Computed values

Within r²SCAN, Mn3Pt (space group P-4m2) (at a temperature of 600 K) is found to have a median phonon mean free path for heat conduction of 5.4 nm, a median group velocity of heat-carrying phonons of 2.1 km s⁻¹ and a median τ of heat-carrying phonons of 2.7 ps.
Sr4FeNbO8 (space group Cmmm) was studied in HSE06, where its clamped-ion dielectric permittivity ε(∞) equals 4.09, its index of refraction equals 2.02, its birefringence magnitude equals 0.003, its reflectivity below the band gap equals 0.115 and its αe equals 24.0 Å³ per formula unit.
Within r²SCAN with spin–orbit coupling, SrAgScS3 (space group P2_1/m) (remark: The undoped crystal's own electrons and holes change the coefficient by 10 μV/K or more up to 10¹⁸ per cm³ at 900 K, and the second set's often at heavier doping and lower temperature too. Those values hang on the gap, and on giving electrons and holes the same relaxation time. r2SCAN usually makes a gap too narrow. HSE06 gives these bands a gap of 1.61 eV) is found to have a thermoelectric power of the undoped crystal at 600 K of -213 uV/K and a thermoelectric power of the undoped crystal at 900 K of -174 uV/K.
K4UO5 (space group P-1) was studied in r²SCAN, where its band center of the strongest IR absorption equals 527 1/cm, its maximum IR mode intensity equals 1318 km/mol, its total infrared intensity equals 5034 km/mol and its highest LO frequency of the IR-active modes equals 664 1/cm.
Within r²SCAN+rVV10 and r²SCAN, La3NSe3 (space group Pnma) is found to have an average longitudinal optical (LO) phonon energy of 32 meV.
Within HSE06 with spin–orbit coupling, HgAsP (space group P3m1) is found to have a ratio of a-axis electrical conductivity to relaxation time at room temperature without doping of 5.4e-05 ×10¹⁸ per Ω m s, a ratio of a-axis electrical conductivity to relaxation time at 600 K without doping of 0.049 ×10¹⁸ per Ω m s, a ratio of a-axis electrical conductivity to relaxation time at 900 K without doping of 0.63 ×10¹⁸ per Ω m s, an undoped electrical conductivity over relaxation time along the c axis at room temperature of 7.4e-05 ×10¹⁸ per Ω m s, an undoped electrical conductivity over relaxation time along the c axis at 600 K of 0.062 ×10¹⁸ per Ω m s and an undoped electrical conductivity over relaxation time along the c axis at 900 K of 0.72 ×10¹⁸ per Ω m s.
MgInAlSe4 (space group I-4) was studied in r²SCAN+rVV10, where its volume equals 26.9 Å3/atom.
Experimentally, ZnWO4 (P2/c) has a static permittivity of 15 (microwave permittivity). Within r²SCAN and r²SCAN+rVV10, zinc tungstate (space group C2/c) is found to have a total (electronic + ionic) dielectric constant of 13.5.